Calculated properties

crystal & space group & system & theory & remark & result & expt. \\
\hline
Ga2O3 & Pnma & +2.25% uniaxial strain along [100] & r²SCAN+D3(BJ) & - & calculated smallest direct gap 2.248 eV & unstrained Ga2O3 (β, C2/m): smallest direct gap 4.9 eV (ARPES) \\
RbPbCl3 & R-3c & - & DD-RSH-CAM & - & calculated band gap 4.4 eV & - \\
Cu$_{5}$InZn$_{4}$ & #123 & under uniaxial strain of +1.6% in the [110] direction, other dimensions fixed & DFT (r2SCAN) & - & density of states within about 0.2 eV of the Fermi level 0.224 states/eV per atom; energy relative to the unstrained cell 2.292 meV/atom; uniaxial stress, positive in tension 3.346 GPa & - \\
CoFeNi$_{4}$Pt$_{2}$ & #115 & - & PET-OMat-S (machine-learned potential) & - & shear modulus (Hill average) 92.91 GPa; Young's modulus (Hill average) 219.3 GPa; elastic constant C11 185.8 GPa; elastic constant C12 73.09 GPa; elastic constant C13 75.00 GPa; elastic constant C33 213.1 GPa & - \\
Al$_{6}$Cu$_{2}$MoNb$_{3}$ & #156 & strained +1.5% in shear between [11$\bar{2}$0] and [0001] & DFT (PBEsol) & - & density of states within about 0.4 eV of the Fermi level 0.352 states/eV per atom; energy relative to the unstrained cell 1.144 meV/atom; shear stress 1.659 GPa & - \\
CoNiSi$_{4}$ & #59 & - & DFT (r2SCAN) & - & density of states within about 0.4 eV of the Fermi level 0.177 states/eV per atom & - \\
Cu$_{4}$PdSr & #187 & +1.5% biaxial strain in (0001), no Poisson relaxation & PET-MAD-S 1.6 (machine-learned potential) & - & energy relative to the unstrained cell 3.766 meV/atom; mean in-plane stress, positive in tension 2.396 GPa & - \\
AlTiZn & #194 & uniaxially strained by -1% along [1$\bar{1}$00] & DFT (r2SCAN) & - & volume 15 Å³ per atom & - \\
C3H8ClNO4 & P21/c & at 1 GPa & SevenNet-l3i5+D3(BJ) (machine-learned potential) & - & volume 8 Å³ per atom & C3H8ClNO4 (P21/c) at ambient pressure: volume 9.71 Å³/atom (293 K, diffraction) \\
MnFe3 & P2/m & - & PET-OMat-S (machine-learned potential) & without LO-TO splitting & highest zone-center phonon 313 cm⁻¹ & - \\
Ir2Tl5 & C2/c & - & hybrid DFT (HSE06) & - & calculated band gap 0.0 eV & - \\
ordered Hf$_{0.5}$Zr$_{0.5}$I$_{2}$Cl & #5 & under biaxial strain of -1% in the (001) plane & optB88-vdW & doubtful & density of states within about 0.2 eV of the Fermi level 0.504 states/eV per atom & - \\